DFT results

Ti2Nb5Mo [I4/mmm], (100) facet, 4.6 Å thick film | rev-vdW-DF2 | theoretical band gap 0.00 eV
CrBr2 [P4_2/mnm] | PBEsol+DMFT | theoretical band gap 1.76 eV
FeRuCoNi [Fmmm] | HISS | theoretical band gap 0.00 eV
Ru5Co [R32] | HSE12s | theoretical band gap 0.00 eV
B3P2As [P3m1], (11-20) surface, 6.5 Å film | DFT-HSE06 | theoretical band gap 1.37 eV
MoRhPt [I4mm], (110) facet, 3.9 Å thick film | DFT-PBEsol | theoretical band gap 0.00 eV
Ti2TaSi2 [P4/mbm] | DFT-r2SCAN | theoretical band gap 0.00 eV
CdZn4S5 [Imm2], (100) facet, 7.7 Å thick film | HSEsol | theoretical band gap 3.26 eV; vs measured: CdZn4S5 (alloy, F-43m): band gap 3.25 eV (film, 190 nm, optical absorption)
Sb2SSe2 [C2/m] | LDA (VWN) | theoretical band gap 0.00 eV; vs measured: Sb2SSe2 (alloy, Pnma): band gap 1.25 eV (nanostructure, optical absorption)
SrPt2GaAl [I-4m2], (100) facet, 6.3 Å thick film | r2SCAN+SOC | theoretical band gap 0.00 eV
BaSb [P-1] | DFT-r2SCAN | theoretical band gap 0.00 eV
Ga4AlP4Sb [Cm], (010) facet, 5.9 Å thick film | DFT-r2SCAN | theoretical band gap 0.55 eV
Rb2NbVO2I8 [P-1] | HSE06+D3(BJ) | theoretical band gap 0.00 eV
ZrTi3O8 [Cm] | DFT-PBEsol | theoretical band gap 2.93 eV
SnZn3S4 [P-43m] | GW (G0W0@r2SCAN) | theoretical band gap 1.32 eV
Mg3ZnC4N8 [R-3m] | DFT-HSE06 | theoretical band gap 3.91 eV
Ti2Pt3Cu3 [R32], (10-10) facet, 8.1 Å thick film | HSE12s | theoretical band gap 0.00 eV
TiCoNi2Si2 [P2_1/m], (100) facet, 11.4 Å thick film | HISS | theoretical band gap 0.00 eV
AgCu6 [Immm], (010) surface, 7.0 Å film | DFT-HSE06 | theoretical band gap 0.00 eV
reidite (ZrSiO4) [I41/a] | DD-RSH-CAM | theoretical band gap 7.33 eV; vs measured: ZrSiO4 (phase not stated): band gap 6.5 eV (approximate)
Sn3CuO4 [Amm2], two-dimensional (2D) nanosheet, 2-layer slab | HSE12s | theoretical band gap 0.00 eV
Rh3Cu [R-3m], (11-20) surface, 4.0 Å film | r2SCAN+SOC | theoretical band gap 0.00 eV
Ti5AuIn4 [P4/mmm] | DFT-HSE06 | theoretical band gap 0.00 eV
CdMn2Br6 [C2/m] | DFT-HSE06 | theoretical band gap 3.93 eV
HfV2Ga4 [I4/mmm], (101) surface, 8.0 Å film | HSEsol | theoretical band gap 0.00 eV; vs measured: bulk HfV2Ga4 (I4/mmm): band gap 0 eV (a metal, no gap)
VMo3Ga2C2 [P3m1], (11-20) facet, 7.5 Å thick film | DFT-r2SCAN | theoretical band gap 0.00 eV
Sr4Li4CuAg3O8 [Pm] | DFT-HSE06 | theoretical band gap 3.10 eV
Zr4Ru [R-3m] | DFT-r2SCAN | theoretical band gap 0.00 eV
Ta5Cu [C2/m] | DFT-HSE06 | theoretical band gap 0.00 eV
Sc3BiS6 [P2_1/m] | DFT-r2SCAN | theoretical band gap 1.84 eV
In4Sn5 [C2/m] | HSEsol | theoretical band gap 0.00 eV
Mg2Pt [I4/mcm] | DFT-HSE06 | theoretical band gap 0.00 eV